DFT results

[PET-MAD-S 1.6 (machine-learned potential)] BaPtGa in P-6m2: minimum optical phonon frequency ω_min at the Γ point (imaginary modes negative) = 74.72 1/cm
[r2SCAN meta-GGA] Sn2Sb2Te3Se2 in Cm: formation energy from the elements = -0.2 eV atom⁻¹
[rev-vdW-DF2] AsSeCl in P3m1: calculated energy band gap = 1.1 eV
[DFT (PBEsol)] Cd4SnTe5 in R-3m, using the Pb4SnTe5 cell parameters: average DOS within approximately ±0.2 eV of the Fermi level = 0.248 states/eV per atom
[DFT (PBEsol)] Rb2AcYS4 in P2/m (remark: doubtful): average electron effective mass = 0.56 m0
[rVV10] OsGaOCl4 in C2/m (remark: without LO-TO splitting): highest optical phonon frequency at Γ = 785 1/cm
[WC] Cu2ZnSnS4 in I-4, +3% [001] uniaxial strain: atomic volume = 20 Å³ per atom [expt.: unstrained Cu2ZnSnS4 (I-4): volume = 20.02 Å³/atom (293 K, diffraction)]
[HSE06 hybrid DFT] In3GaAlSb5 in Cm, at 4 GPa: calculated minimum direct energy gap = 1.155 eV
[r2SCAN+D3(BJ)] In3P2As in P-3m1, +1% uniaxial strain along [0001], other dimensions held: average DOS within approximately ±0.2 eV of the Fermi level = 0.454 states/eV per atom
[DFT (PBEsol)] rock-salt MgSe in Fm-3m, +2.4% uniaxial strain along [001]: atomic volume = 20 Å³ per atom
[HSE06 hybrid DFT] NbNi2Si2 in I4/mmm: average DOS within approximately ±0.2 eV of the Fermi level = 0.289 states/eV per atom, polycrystalline shear modulus in the Voigt-Reuss-Hill approximation = 95.76 GPa, E_VRH = 249.7 GPa, c11 = 299.7 GPa, c12 = 159.8 GPa, c13 = 163.6 GPa
[DFT (PBEsol)] PbGe2 in P-3m1 (remark: doubtful: two programs disagree under PBEsol; metallic, and in good metals electrons carry most of the heat; the lattice part leaves out scattering by electrons, so may be too high): c-axis κ_lat at 300 K = 4.621 W m⁻¹ K⁻¹
[DFT-LDA] CrB-type YGe in Cmcm, +2.4% shear strain between [010] and [100] (remark: without LO-TO splitting): highest optical phonon frequency at Γ = 216 1/cm
[DFT-LDA] Y2ScAlS6 in R3: average electron effective mass = 1.27 m0
[DFT (PBEsol)] TaNb3B2C2 in Cm (remark: doubtful: the cell and its end members may not have kept one structure): E_mix (ref. TaNb3B4 and TaNb3C4, both Cm) = 342.1 meV atom⁻¹
[rSCAN] GaAlS3 in R3c (remark: doubtful: it includes the strain energy of another functional's geometry): formation energy from the elements = -1.0 eV atom⁻¹
[r2SCAN meta-GGA] RbNa2SbO4 in I-42m, under biaxial strain of +2% in the (001) plane: static dielectric constant ε_0 = 7
[optB88-vdW] Sr2CuO3 in Immm, under biaxial strain of +1% in the (010) plane: average DOS within approximately ±0.2 eV of the Fermi level = 0.123 states/eV per atom
[r2SCAN+SOC] Ca3Cu2 in P-3m1: calculated energy band gap = 0.0 eV
[r2SCAN meta-GGA] Li3NbO4 in I4/mmm, +0.75% biaxial strain in the (110) plane: relative change in the (110) interplanar spacing = -0.340 %
[MACE-MPA-0 (machine-learned potential)] RbTaO3 in R-3, using the KTaO3 cell parameters: minimum optical phonon frequency ω_min at the Γ point (imaginary modes negative) = 73.72 1/cm
[DFT-LDA] Cs2POF5 in I4mm (remark: doubtful): hole effective mass (harmonic mean over directions) = 2.778 m0
[Tersoff (force field)] 2H-SiC, +2.4% uniaxial deformation along [1-100], cell otherwise fixed: energy difference ΔE with respect to the unstrained lattice = 8.820 meV atom⁻¹, tension-positive uniaxial stress = 11.22 GPa
[HISS] Rb2IBrF2 in Cmcm: hole effective mass (harmonic mean over directions) = 1.511 m0, polycrystalline shear modulus in the Voigt-Reuss-Hill approximation = 5.69 GPa, E_VRH = 15.27 GPa, maximum zone-centre vibrational frequency of the computational cell = 264.9 1/cm, E_mix (ref. RbBrF and RbIF, both I4/mmm) = -18.51 meV atom⁻¹, Hill-averaged Poisson ratio = 0.342